Computed values

formula, space group, system, method, remark, bulk modulus K [GPa], lab value
TiTaCSi, #160, -, SevenNet-0 (machine-learned potential), -, 184, -
InAlN2, #115, -, DFT (PBEsol), -, 166, -
GaAl2NAs2, #156, -, PET-MAD-S 1.6 (machine-learned potential), -, 90, -
AgCoAl2, #160, -, EAM (force field), -, 114, -
Ga2PSb, P3m1, -, DFT (PBE), -, 55, -
MnFeCo6, #123, -, MACE-MPA-0 (machine-learned potential), -, 144, -
rock-salt hafnium nitride, -, -, DFT (PBEsol), doubtful, 294, bulk modulus 306 GPa (rock salt)
MgZn5O6, R3, -, rigid-ion Morse (force field), -, 145, -
Ga3As2Sb, #156, -, DFT (PBEsol), -, 61, -
Cd2ZnSeTe2, #156, -, revPBE+D3(BJ), -, 49, -
Pt3P2Se2, #199, -, MACE-MPA-0 (machine-learned potential), -, 73, -
AgBiO2, #166, -, DFT (PBEsol), -, 98, -
WZn3, #221, -, SevenNet-0 (machine-learned potential), -, 141, -
TlGa3AlAs5, #160, -, PET-MAD-S 1.6+D3(BJ) (machine-learned potential), -, 62, -
Nb5C6, #193, -, PET-OMat-S (machine-learned potential), -, 236, -
Pd4GeSi3, Pm, -, PET-OMat-S (machine-learned potential), -, 137, -
Ta2Br, #12, -, DFT (PBEsol), -, 123, -
zinc-blende GaN, F-43m, -, DFT (PBEsol), -, 188, "GaN (wurtzite, P63mc): bulk modulus 187 GPa (high-pressure X-ray diffraction)"
Fe2CuNi, #156, -, MACE-MPA-0 (machine-learned potential), -, 141, -
Co3PdSi4, #146, -, GFN1-xTB (tight binding), -, 163, -
Pt4GeSi3, #6, -, MACE-MPA-0 (machine-learned potential), -, 182, -
GdFeGa2, Cmmm, -, PET-OMat-S (machine-learned potential), -, 73, -
CaCdAsBr, #25, -, DFT (PBE), -, 17, -
W2ZrSi2, I4/mmm, -, SevenNet-l3i5 (machine-learned potential), -, 169, -
vanadium pentoxide, #2, -, r²SCAN+D3(BJ)-ATM, -, 63, V2O5 (Pmmn): bulk modulus 50 GPa
Pb3C2Ge, #186, -, PET-OMat-S (machine-learned potential), -, 53, -
Ba2LaTaO6, #225, -, DFT (PBEsol), -, 136, -
wurtzite mercury telluride, -, on the lattice of CdTe, DFT (PBEsol), -, 44, unstrained HgTe (F-43m): bulk modulus 42.3 GPa
YGaAl2N4, #111, -, DFT (PBEsol), -, 165, -
HfZrTaN3, P3m1, -, SevenNet-l3i5 (machine-learned potential), -, 268, -
Ca2Ge, Fm-3m, -, PET-OMat-S (machine-learned potential), -, 33, -
Ga7P4As3, #160, -, PET-OMat-S (machine-learned potential), -, 67, -